Computed values

DFT-PBEsol gives LiFe2ZnAs2 (Pmma) (-1% biaxial strain in the (001) plane) a lattice constant a of 5.379 Å, a lattice constant b of 5.378 Å, a lattice constant c of 5.714 Å, a density of 6.708 g/cm³, a mean distance to the nearest neighbour of 2.398 Å and a shortest distance from As to its first shell of neighbours of 2.325 Å. optB88-vdW predicts that B3 aluminum antimonide has a shear modulus (Hill average) of 30.26 GPa, a Young's modulus (Hill average) of 75.15 GPa, an elastic constant C11 of 77.09 GPa, an elastic constant C12 of 34.13 GPa and an elastic constant C44 of 38.08 GPa. Experimentally, it has a shear modulus of 32.5 GPa (isotropic average), a Young's modulus of 83 GPa (polycrystal, 298 K), a C11 of 87.7 GPa (cubic), a C12 of 44.27 GPa (single crystal, 300 K) and a C44 of 41.55 GPa (sphalerite, 300 K, ultrasonic wave propagation). DFT-PBEsol gives Cd2Sb2O7 (Fd-3m) a lattice constant a of 10.33 Å, a density of 7.002 g/cm³ and a mean distance to the nearest neighbour of 2.051 Å. Experimentally, it has a = 10.257 Å (powder, X-ray diffraction). PET-OMat-S (machine-learned potential) predicts that hexagonal close-packed osmium (+0.75% biaxial strain in the (0001) plane) has an energy relative to the unstrained cell of 3.711 meV/atom and a mean in-plane stress, positive in tension of 5.418 GPa. DFT (LDA) gives Mn4HgPb (P-6m2) (+2.4% biaxial strain in the (10-10) plane, other dimensions held) a density of states within about 0.2 eV of the Fermi level of 0.991 states/eV per atom, a spin polarisation near the Fermi level of 16.93 % and a largest spin moment on one atom of 3.296 μB. DFT-PBEsol predicts that TiSi2O6 (C2/c) has a volume of 12 Å³ per atom. rigid-ion Morse (force field) predicts that BaSrZr2O6 (Amm2) (+2.4% biaxial strain in the (001) plane) (remark: doubtful) has a volume of 15 Å³ per atom. B3LYP gives silver ferrite (AgFeO2) (Cmcm) a magnetic moment of 0.0 μB per atom.